1. niobium(V) oxide [Pmmn], biaxial ε∥ = +0.75%, (010) plane: HSE06@PBE calculated lowest direct bandgap 4.988 eV; vs experimental value: unstrained Nb2O5 (orthorhombic T-phase, Pbam): band gap 3.42 eV (powder, UV-vis spectroscopy)
2. Cu₂NF [P4̄m2], biaxial ε∥ = +1.5%, (001) plane: GGA-PBE DOS within ~0.2 eV of EF 0.348 states/eV per atom, mean carrier speed at the Fermi energy 3.371 10⁵ m/s, energy difference ΔE with respect to the unstrained lattice 2.285 meV atom⁻¹, direction-averaged in-plane stress σip (positive for tension) 2.035 GPa
3. mercury(I) oxide [Pn3̄m], lattice fixed to that of Ag₂O: PBE+D3(BJ) DOS within ~0.2 eV of EF 0.387 states/eV per atom
4. molybdenum tungsten selenide Mo₃WSe₈ [Pmm2], biaxial ε∥ = -0.75%, (010) plane: CHGNet 0.3.0+D3(BJ) (machine-learned potential) atomic volume 19.7 Å3/atom
5. orthorhombic tridymite (silica) [C222₁], uniaxially strained by +1.6% along [100]: r²SCAN (remark: without LO-TO splitting) highest phonon wavenumber at q = 0 (without LO–TO splitting) 1261 cm⁻¹; vs experimental value: unstrained SiO2 (rutile (stishovite), P42/mnm): highest zone-centre phonon 967 cm⁻¹ (Raman scattering)
6. sodium lanthanum iron oxide NaLa₄FeO₈ [Cmmm]: PBE+U a-axis lattice constant 5.651 angstrom, cell parameter along the b axis 12.52 angstrom, c lattice constant 5.693 angstrom
7. TaReS₂Se₂ [P6̄m2]: LAK magnetization M 0.12 μ_B/atom
8. LiAlH4 [I41/a]: PET-OMAD-S+D3(BJ) (machine-learned potential) atomic volume 7.9 Å3/atom; vs experimental value: LiAlH4 (P21/c): volume 11.47 Å³/atom (diffraction)